hexagonal Na-Li-Ba-Bi compound NaLiBa<sub>2</sub>Bi<sub>2</sub> (P-62m, hexagonal) by PBE+D3(BJ) => formation energy -0.89 eV atom⁻¹
B2 NiMn, at 16 GPa by DFT (PBEsol) => volume 11.0 Å3/atom [experiment: NiMn (Pm-3m) at ambient pressure: volume = 13.23 Å³/atom (diffraction)]
tetragonal Ba<sub>2</sub>HfO<sub>4</sub> (barium hafnium oxide) (I4/mmm, tetragonal) by DFT (PBE) => computed band-gap energy 3.45 eV
tetragonal CsAs<sub>4</sub>F<sub>13</sub> (I-4, tetragonal) by DFT (PBEsol) => formation energy -2.26 eV atom⁻¹
trigonal WMoS<sub>2</sub>Te<sub>2</sub> (P3m1, trigonal) by rVV10 => volume 22.2 Å3/atom
tetragonal Sn-Al compound SnAl<sub>7</sub> (P4/mmm, tetragonal) by optB86b-vdW => volume 18.0 Å3/atom
monoclinic B<sub>3</sub>Al<sub>5</sub>N<sub>8</sub> (Pm, monoclinic) by DFT (PBEsol) => speed of sound (longitudinal, polycrystalline) 11.18 km/s, v<sub>t</sub> (polycrystal) 6.316 km/s, Debye temperature Θ<sub>D</sub> from the average sound velocity 1018 K
rhombohedral Mn<sub>2</sub>Co<sub>4</sub>HgGe (manganese cobalt mercury germanide) (R-3m, rhombohedral) by SevenNet-l3i5 (machine-learned potential) (remark: without LO-TO splitting) => maximum zone-center phonon frequency (no LO-TO splitting) 285 cm-1
BPO4 (I222) by PBE+D3(BJ) => electron effective mass 0.59 m_0
Sr2HfZrO6 (Pmm2), at 3 GPa by DFT (r2SCAN) (remark: doubtful: this method may have relaxed the cell to another structure than the given one) => directionally averaged hole effective mass (harmonic mean) 1.250 m_0
orthorhombic CsKFe<sub>4</sub>As<sub>4</sub> (cesium potassium iron arsenide) (Cmmm, orthorhombic) by WC => total magnetic moment per atom 0.31 μB per atom
NbSeTe, freestanding sheet by DFT (PBEsol) => E<sub>vac</sub> − E<sub>F</sub> 5.28 eV
monoclinic HfO<sub>2</sub> by SevenNet-0 (machine-learned potential) => volume 11.6 Å3/atom [experiment: volume = 11.53 Å³/atom (diffraction)]
rhombohedral KLiBi<sub>2</sub>O<sub>6</sub> (potassium lithium bismuth oxide) (R32, rhombohedral) by DFT (PBEsol) => volume 13.6 Å3/atom
calcite-type GaBO<sub>3</sub> by HSE06@PBE => computed E<sub>g</sub> (direct) 6.041 eV
trigonal GaAl<sub>2</sub>N<sub>3</sub> (gallium aluminum nitride) (P3m1, trigonal), +1% uniaxial strain along [0001] by DFT (PBEsol) (remark: doubtful) => directionally averaged hole effective mass (harmonic mean) 0.565 m_0
orthorhombic RuNbO<sub>4</sub> (ruthenium niobium oxide) (Cmmm, orthorhombic) by LAK => mean density of states in a window of roughly ±0.2 eV centred on E<sub>F</sub> 0.346 states/eV per atom, spin polarization near the Fermi level -71.85 %, maximum atom-resolved spin moment 0.976 μ_B
cubic Al<sub>2</sub>AsSb (F-43m, cubic), -0.5% biaxial strain in the (001) plane by DFT (PBEsol) => directionally averaged hole effective mass (harmonic mean) 0.185 m_0, elastic strain energy 0.394 meV atom⁻¹, mean in-plane normal stress in the tension-positive convention -0.461 GPa
tetragonal AgTlS<sub>2</sub> (silver thallium sulfide) (I-4m2, tetragonal) by SevenNet-l3i5 (machine-learned potential) (remark: doubtful: it relaxed to a cell whose proportions differ from the given one's by over 8%) => formation energy 0.09 eV atom⁻¹
rhombohedral ZrSi<sub>5</sub>C<sub>6</sub> (R3, rhombohedral) by DFT (PBE) => electron effective mass 0.49 m_0
Li2TaNbO6 (Fm-3m), at 10 GPa by DFT (PBEsol) (remark: doubtful) => directionally averaged hole effective mass (harmonic mean) 1.574 m_0
cubic Mn-Fe compound MnFe (Pm-3m, cubic) by DFT-LDA => mean density of states in a window of roughly ±0.2 eV centred on E<sub>F</sub> 1.179 states/eV per atom, average electron speed at the Fermi level 3.020 10⁵ m/s, spin polarization near the Fermi level 51.90 %, maximum atom-resolved spin moment 1.565 μ_B
orthorhombic GeTaCSn (Pmm2, orthorhombic) by optB86b-vdW => computed band-gap energy 0.00 eV
HfZrSeS3O2, sheet, +1% biaxial strain in its plane by DFT-LDA (remark: doubtful) => ionisation energy 5.38 eV
trigonal HfTaMoC<sub>3</sub> (hafnium tantalum molybdenum carbide) (P-3m1, trigonal), -1.5% uniaxial strain along [11-20] by DFT (PBEsol) => volume 11.0 Å3/atom
monoclinic Ti<sub>3</sub>IrSi<sub>4</sub> (titanium iridium silicide) (Pm, monoclinic) by DFT (PBE) => volume 14.7 Å3/atom
rock-salt ZrN (Fm-3m, cubic) by DFT (PBE) (remark: without LO-TO splitting) => maximum zone-center phonon frequency (no LO-TO splitting) 476 cm-1
trigonal MoNbN<sub>2</sub> (molybdenum niobium nitride) (P3m1, trigonal) by MACE-MPA-0 (machine-learned potential) => bulk modulus 187 GPa
WMoSe<sub>4</sub> (tungsten molybdenum selenide), freestanding sheet, +2.4% uniaxial strain along a shortest lattice vector, other dimensions held by PET-OMat-S (machine-learned potential) => lowest zone-centre optic mode frequency (negative when imaginary) 98.45 cm-1
rhombohedral In<sub>3</sub>BAs<sub>4</sub> (R3m, rhombohedral) by r2SCAN+rVV10 => mean density of states in a window of roughly ±0.2 eV centred on E<sub>F</sub> 0.046 states/eV per atom
trigonal Pt<sub>3</sub>S<sub>2</sub>Se<sub>4</sub> (P-3m1, trigonal) by PBE+D3(BJ) => formation energy -0.39 eV atom⁻¹
rhombohedral In<sub>2</sub>PAs (R3m, rhombohedral), +1% uniaxial strain along [11-20] by MACE-MPA-0 (machine-learned potential) => volume 28.2 Å3/atom